PtAu [P4/mmm] (superlattice period 1 + 1) was studied in EAM (force field), where its atomic volume equals 17.0 Å^3/atom. cubic CsPbBr3 [Pm-3m] was studied in GGA-PBEsol, where its atomic volume equals 40.3 Å^3/atom. In the lab, it shows a volume of 40.45 Å³/atom (diffraction). Within GGA-PBEsol, Sr2MgZnF8 [P4/mmm] (2 + 2 superlattice) is found to have an atomic volume of 13.0 Å^3/atom. Within GFN1-xTB (tight binding), SiGe [Pmma] (superlattice period 4 + 4) is found to have an atomic volume of 23.0 Å^3/atom. fcc scandium was studied in LDA, where its atomic volume equals 22.3 Å^3/atom. When it is measured, the volume is 23.41 Å³/atom (diffraction). Within PET-OMat-S (machine-learned potential), TmFe2SiGe [I4mm] (superlattice period 1 + 1) is found to have an atomic volume of 15.2 Å^3/atom. Within r²SCAN, LaTeF [P6_3mc] is found to have an atomic volume of 28.2 Å^3/atom. Within MACE-MPA-0 (machine-learned potential), BaSrTaSnO6 [P4mm] (superlattice period 1 + 1) is found to have an atomic volume of 14.6 Å^3/atom. wurtzite AlAs [P63mc] was studied in GGA-PBE, where its atomic volume equals 23.6 Å^3/atom. Experiment gives AlAs (F-43m) a volume of 22.67 Å³/atom (diffraction). Within LDA, Zn2GeSe2S2 [Fmm2] (1 + 1 superlattice) is found to have an atomic volume of 21.3 Å^3/atom. Within PET-OMAD-S (machine-learned potential), lithium tetraselenophosphate (Li3PSe4) [I-42m] is found to have an atomic volume of 22.4 Å^3/atom. Cu2ScGaO4 [P-3m1] (1 + 1 superlattice) was studied in GGA-PBEsol, where its atomic volume equals 11.8 Å^3/atom.